DFT results

Calculations on the CsCl-type iron monoaluminide (110) surface (film 10.1 angstroms in thickness) with DFT (PBEsol) yield a work function of 4.7 eV.
With SevenNet-l3i5 (machine-learned potential), we obtain for neutral tin on the platinum site (Sn_{Pt}) in NiAs-type PtSn (32-atom supercell, Sn-rich conditions) an E_f of 0.6 eV.
With DFT-LDA, we obtain for the Cu1 Zr2 (001) surface in I4/mmm (film 5.5 angstroms in thickness) (remark: doubtful: it includes the strain energy of another functional's geometry) a surface energy per unit area of 2.3 J/m².
With DFT (PBEsol), we obtain for cubic strontium hafnate in Pm-3m a mean atomic volume of 14 Å^3/atom.
Calculations on Ac3In in P63/mmc with DFT (PBEsol) yield a density of states N(E) averaged over approximately EF ± 0.4 eV of 1.127 states/eV per atom.
With rev-vdW-DF2, we obtain for Mo1 Nb3 S3 Se2 Te3 in Pm a density of states N(E) averaged over approximately EF ± 0.4 eV of 0.659 states/eV per atom and an excess enthalpy over a mechanical mixture of Pm Mo4S3Se2Te3 and Pm Nb4S3Se2Te3 of 15.07 meV per atom.
With DFT-LDA, we obtain for the Mo6 Ti1 (100) surface in C2/m (film 8.9 angstroms in thickness) a computed energy gap of 0.0 eV.
Calculations on bcc iron with r2SCAN meta-GGA yield a length of lattice vector a of 2.865 Å. In the lab, it shows a = 2.866 Å (bcc).
Calculations on a neutral O vacancy (site 1 of 5) in MgZn4O5 in R3m (30-atom cell) with HSE06@PBE yield a computed largest energy gap near the Fermi level of 1.436 eV and a computed ε(lowest unoccupied) − ε(highest occupied) of 1.436 eV. In the lab, Mg0.2Zn0.8O (wurtzite, P63mc) shows a band gap of 3.58 eV (film, 300 K, UV-Vis transmittance and reflectance).
With RPBE, we obtain for potassium hexaiodorhenate(IV) in Fm-3m a net spin moment of 0.3 μ_B/atom.
With r2SCAN meta-GGA, we obtain for the Heusler-type trimanganese silicide (110) surface (film 8.0 angstroms in thickness) (remark: doubtful: it includes the strain energy of another functional's geometry) a surface energy per unit area of 2.0 J/m².
With DFT (PBE), we obtain for the (11-20) surface of CdZnSe2 in R3m (4.2 Å film) a computed smallest direct gap of 2.090 eV. In experiments on bulk CdZnSe2 (alloy, F-43m), the band gap is 2.1 eV (experimental value quoted from Adachi's 2009 compilation).